DFT results

When LaBiAl₂O₆ (R3, rhombohedral) is calculated with DFT (LDA), the volume is 10.6 Å³ per atom.
We ran DFT-PBEsol on Zr₃Ti₆CN₂ (C2/m, monoclinic) and found that its energy of formation is -0.89 eV per atom.
We ran hybrid DFT (HSE06) on Sc₄AsSe₃ (Cmmm, orthorhombic) (+2% (001) biaxial strain) and found that its density of states within about 0.2 eV of the Fermi level is 0.402 states/eV per atom, its energy relative to the unstrained cell is 7.914 meV/atom and its mean in-plane stress, positive in tension is 3.109 GPa.
When CaPt3Si (I4mm) is calculated with hybrid DFT (HSE06), the energy of formation is -1.05 eV per atom.
When ScAl₃N₄ (P3m1, trigonal) (-0.5% (0001) biaxial strain) is calculated with DFT-PBEsol (remark: without LO-TO splitting), the top optical phonon is 800 cm⁻¹.
When Li6BiSb (Pmmn) (2 + 2 superlattice) is calculated with PET-MAD-S 1.6 (machine-learned potential), the volume is 18.1 Å³ per atom.
We ran DFT-PBEsol on MoPt₂Ag (P4/mmm, tetragonal) and found that its density of states within about 0.2 eV of the Fermi level is 0.546 states/eV per atom, its mean Fermi velocity is 5.519 10⁵ m/s, its shear modulus (Hill average) is 96.81 GPa, its Young's modulus (Hill average) is 253.9 GPa, its elastic constant C11 is 411.6 GPa and its elastic constant C12 is 105.4 GPa.
When SnMgSe₂ (P6₃mc, hexagonal) is calculated with vdW-DF2, the volume is 31.5 Å³ per atom.
When HfTiCu (I4mm, tetragonal) (-1.5% [100] uniaxial strain) is calculated with DFT (r2SCAN), the volume is 16.8 Å³ per atom.
We ran DFT (LDA) on TlAlPAs (R3m, rhombohedral) (remark: without LO-TO splitting) and found that its top optical phonon is 417 cm⁻¹.
We ran rVV10 on Ba₂Al₂Se₅ (P3̄m1, trigonal) and found that its lowest optical phonon at the zone centre (negative if imaginary) is 44.57 cm⁻¹.
When MgV₄GaC₂ (P6̄m2, hexagonal) is calculated with r2SCAN+SOC, the energy of formation is -0.48 eV per atom.
When MoFe₃Si₂ (P4/mmm, tetragonal) (+1.6% [001] uniaxial strain) is calculated with MACE-MPA-0 (machine-learned potential) (remark: without LO-TO splitting), the top optical phonon is 304 cm⁻¹.
We ran DFT (r2SCAN) on Al₅P₂As₂Bi (R3m, rhombohedral) and found that its lattice constant a is 4.041 Å, its lattice constant c is 49.83 Å, its density is 3.928 g/cm³, its mean distance to the nearest neighbour is 2.438 Å, its shortest distance from Al to its first shell of neighbours is 2.367 Å and its longest distance from Al to its first shell of neighbours is 2.716 Å.
We ran hybrid DFT (HSE06) on AuNi₂In (I4̄m2, tetragonal) and found that its calculated band gap is 0.00 eV.
When In₄N₂PAs (Pm, monoclinic) is calculated with PET-OMAD-S (machine-learned potential), the lowest optical phonon at the zone centre (negative if imaginary) is 41.02 cm⁻¹.
We ran DFT (LDA) on NaRhS2 (R-3m) and found that its elastic constant C13 is 48.77 GPa, its elastic constant C33 is 82.47 GPa, its elastic constant C44 is 32.12 GPa, its Poisson's ratio (Hill average) is 0.287, its longitudinal speed of sound in a polycrystal is 5.238 km/s and its transverse speed of sound in a polycrystal is 2.863 km/s.
We ran DFT-PBEsol on GaAl₃P₃Sb (Pmm2, orthorhombic) (remark: doubtful) and found that its static permittivity is 12.1.
We ran hybrid DFT (HSE06) on PbB₂ZrS₃O₃ (P1, triclinic) and found that its energy of formation is -1.70 eV per atom.
We ran rigid-ion Morse (force field) on Sr₄SiGeO₈ (F222, orthorhombic) and found that its bulk modulus is 68 GPa.
When Ni₃Sn (I4/mmm, tetragonal) is calculated with AM05, the calculated band gap is 0.00 eV. As measured, Ni3Sn (P63/mmc) has a band gap of 0 eV (a metal, no gap).
When Al2AsSb (P-4m2) (-1.5% uniaxial strain along [110], other dimensions held) is calculated with DD-PBE0, the calculated smallest direct gap is 1.120 eV.
We ran M06-SX on MgCdSSe (P3m1, trigonal) (at a pressure of 3 GPa) and found that its calculated smallest direct gap is 2.442 eV.
When LaCu2Al3 (P6/mmm) is calculated with AM05, the lowest optical phonon at the zone centre (negative if imaginary) is 120.6 cm⁻¹.